DFT results

Compound, Symmetry, Case, observed, Theory, Remark, Result
Ga4SiO8, C2/m, -, -, r²SCAN, -, mean nearest-neighbour (NN) distance of gallium for a coordination number of 4 1.889 Å
tetragonal SnInLa2, "P4/mmm, No. 123", fixed La2InGa cell, -, GGA-PBEsol, without LO-TO splitting, highest-frequency Γ mode without LO–TO splitting 133 1/cm
hexagonal RuGeSi, "P-62m, No. 189", -, -, LDA (VWN), -, computed E_gap 0.00 eV
Nb4TaC2N3, P-6m2, -, -, mBEEF, -, average DOS within approximately ±0.2 eV of the Fermi level 0.413 states/eV per atom
zinc blende cadmium(II) sulfide, -, -, volume 24.81 Å³/atom (diffraction), PET-MAD-S 1.6 (machine-learned potential), -, mean atomic volume 25.4 Å3/atom
tetragonal W2VNb, "P4/mmm, No. 123", -, -, HSE, -, average DOS within approximately ±0.2 eV of the Fermi level 0.650 states/eV per atom; average electron speed at the Fermi level 6.768 10⁵ m/s
mohite (dicopper tin trisulfide), -, at 3 GPa, -, HISS, -, computed E_gap 1.47 eV
cubic Al4NbLa, "F-43m, No. 216", -, -, GGA-PBEsol, -, bulk modulus B 99 GPa
hexagonal BiTeF, "P63mc, No. 186", biaxially strained by +2% in the (0001) plane, -, GGA-PBEsol, -, total (electronic + ionic) dielectric constant 40.1
hexagonal Ni2ScSi, "P63/mmc, No. 194", -, -, GGA-PBEsol, -, mean atomic volume 13.4 Å3/atom
monoclinic In2Na2OSe3, "C2, No. 5", -, -, MACE-MPA-0+D3(BJ) (machine-learned potential), -, frequency of the lowest Γ-point optical mode (negative values denote imaginary frequencies) 54.33 1/cm
tetragonal CuHf3, "P4/mmm, No. 123", fixed Hf3Pd cell, -, optPBE-vdW, without LO-TO splitting, highest-frequency Γ mode without LO–TO splitting 148 1/cm
cubic Cr3TiN4, "Pm-3m, No. 221", -, -, MACE-MPA-0 (machine-learned potential), not the ground state, polycrystalline shear modulus in the Voigt-Reuss-Hill approximation 77.54 GPa; isotropic Young's modulus in the Voigt–Reuss–Hill (VRH) scheme 207.7 GPa; max. Γ phonon freq. (computed cell) 339.4 1/cm; Hill-averaged Poisson ratio 0.339; isotropic aggregate V_P 7.086 km/s; polycrystalline shear wave velocity 3.497 km/s
trigonal Cu2YLaO4, "P-3m1, No. 164", -, -, r²SCAN+D3(BJ), -, enthalpy of formation -2.51 eV per atom
MgPbAsP, I212121, -, -, DD-RSH-CAM, -, computed smallest direct gap 0.645 eV
GaSbSe4, P-42c, -, -, optB88-vdW, doubtful, electron effective mass m* 1.09 m_e
rhombohedral ordered BiAsS0.5Te2.5, "R3m, No. 160", -, -, HISS, -, computed E_gap 0.81 eV
hexagonal AlNi2Sc, "P63/mmc, No. 194", -, -, PBEsol+DMFT, -, largest long-lived d-shell local moment in the paramagnetic state 0.038 Bohr magnetons; largest instantaneous d-electron local moment 0.977 Bohr magnetons; quasiparticle mass enhancement factor m*/m_b 1.116
monoclinic Al4AgMg, "C2/m, No. 12", biaxially strained by +2.4% in the (001) plane, -, DFT-LDA, -, average DOS within approximately ±0.2 eV of the Fermi level 0.369 states/eV per atom
triclinic TeSe3O, "P1, No. 1", -, -, GGA-PBEsol, -, frequency of the lowest Γ-point optical mode (negative values denote imaginary frequencies) 35.85 1/cm; one-third of the trace of the high-frequency dielectric tensor 12.78; mean long-wavelength refractive index 3.575
Mg5HgO6, P2/m, -, -, GGA-PBEsol, -, total (electronic + ionic) dielectric constant 16.2
Sc2IrPd, P4/mmm, -, -, MACE-MPA-0 (machine-learned potential), -, enthalpy of formation -0.98 eV per atom
tetragonal silicon carbide (SiC), "P42/mnm, No. 136", -, SiC (R3m): volume 10.35 Å³/atom (diffraction), Tersoff (force field), -, mean atomic volume 10.5 Å3/atom
monoclinic Al3Ga2Se8, "C2/m, No. 12", -, -, optPBE-vdW, -, enthalpy of formation -0.67 eV per atom
tetragonal Sc2B3N5, "I-4m2, No. 119", at 2 GPa, -, SG4, -, computed E_gap 0.00 eV
trigonal SnGe5Se5Te, "P3m1, No. 156", at 1.5 GPa, -, GGA-PBEsol, -, mean atomic volume 22.7 Å3/atom
Li2TlI3, P-4m2, -, -, TASK, -, electron effective mass m* 0.55 m_e
orthorhombic In2BP3, "Imm2, No. 44", -, -, rMS-RPBEl, -, electron effective mass m* 0.35 m_e
hexagonal SnAu4Y, "P6/mmm, No. 191", -, -, GGA-PBEsol, -, elastic constant C33 123.5 GPa; elastic constant C44 12.16 GPa; Hill-averaged Poisson ratio 0.429; isotropic aggregate V_P 3.084 km/s; polycrystalline shear wave velocity 1.090 km/s; θ_D^el 135.7 K
Sc2PtAg, P4/mmm, -, -, HSE12s, doubtful, average DOS within approximately ±0.2 eV of the Fermi level 0.525 states/eV per atom; average electron speed at the Fermi level 6.781 10⁵ m/s
MgY2Cd, P4mm, -, -, PET-OMat-S (machine-learned potential), -, polycrystalline shear modulus in the Voigt-Reuss-Hill approximation 21.76 GPa; isotropic Young's modulus in the Voigt–Reuss–Hill (VRH) scheme 55.30 GPa; elastic constant C11 58.26 GPa; elastic constant C12 23.69 GPa; elastic constant C13 35.41 GPa; elastic constant C33 58.91 GPa
Sr2FeAgO6, R-3, -, -, GGA-PBEsol, doubtful: the cell is unstable against strain in DFT, elastic constant C11 28.77 GPa; elastic constant C12 297.6 GPa; elastic constant C13 97.74 GPa; elastic constant C33 214.6 GPa; elastic constant C44 -146.0 GPa